DFT results

[r²SCAN] NbO2(OCN) (space group Pc) (remark: without LO-TO splitting): top optical phonon = 2278 cm-1
[r²SCAN] RhIrAl2 (space group P4/mmm): volume = 13.3 Å³/atom
[r²SCAN+rVV10] RbLiHfSe3 (space group Cmcm, orthorhombic): hole mass in the heaviest direction = 3.99 mₑ, holes' distance to the next band at their edge = 0.18 eV, electrons' least distance to the next band, among the states near their edge = 0.06 eV, holes' least distance to the next band, among the states near their edge = 0.11 eV, distance from the electrons' edge to the other spin's = 0.00 eV, distance from the holes' edge to the other spin's = 0.00 eV
[vdW-DF-cx] Ag2BrCl (space group P4mm): density = 6.29 g/cm³, energy above competing phases = 41 meV/atom
[r²SCAN] BiCuS2 (space group Cmc21): energy of formation = -0.34 eV/atom; vs lab value: BiCuS2 (Pnma): formation enthalpy -138.2 kJ/mol (298 K, EMF)
[r²SCAN] Ruddlesden–Popper KLaTiO4: mean electron mass = 0.90 m_e
[GGA-PBEsol] Cd12Si23C23 (space group P3m1): density = 5.20 g/cm³, states at Fermi level = 0.07 per eV per atom
[r²SCAN+U] Li3MoO4 (space group Pc, monoclinic): density = 4.08 g/cm³, energy above competing phases = 19 meV/atom
[r²SCAN, from the optical spectrum] D023 Cu3Zn (space group I4/mmm): plasma energy of the free electrons = 8.21 eV
[r²SCAN] Be8B3 (space group I4/mmm, tetragonal): density = 1.98 g/cm³, cohesive energy = 4.22 eV/atom, states at Fermi level = 0.171 per eV per atom
[r²SCAN] alpha-trizinc divanadate: net moment = 0.00 μB/atom
[r²SCAN] La3AlP (space group Cmcm, orthorhombic): density = 4.87 g/cm³, energy above competing phases = 99 meV/atom, cohesive energy = 4.59 eV/atom, states at Fermi level = 0.77 per eV per atom
[r²SCAN] marcasite-type ruthenium diarsenide: volume = 16.9 Å³/atom; vs lab value: volume 16.61 Å³/atom (diffraction)
[HSE] Ac(HF2)3 (space group Pm-3, cubic): electronic permittivity = 2.22, lowest optical vibration at Γ = 98 cm⁻¹, highest vibration at Γ, with the longitudinal shift = 1756 cm⁻¹
[r²SCAN+D4] ZnBr2 (zinc(II) bromide) (space group R-3m, rhombohedral): highest vibration at Γ, without the longitudinal shift = 198 cm⁻¹, frequency of the strongest Raman line = 165 cm⁻¹, scattering efficiency of the strongest Raman line above 50 cm⁻¹ = 402.7 10⁻⁹ per cm and steradian, scattering efficiency of all the Raman lines above 50 cm⁻¹, longitudinal ones aside = 568.9 10⁻⁹ per cm and steradian, share of the strongest Raman line in the area of all above 50 cm⁻¹, longitudinal ones aside = 71 %
[r²SCAN+rVV10] W2KrS4 (space group P-6m2, hexagonal): density-of-states mass of the electrons = 1.93 mₑ, electron mass in the lightest direction = 0.32 mₑ, electrons' distance to the next band at their edge = 0.23 eV, density-of-states mass of the holes = 1.44 mₑ, hole mass in the lightest direction = 1.33 mₑ, hole mass in the heaviest direction = 1.50 mₑ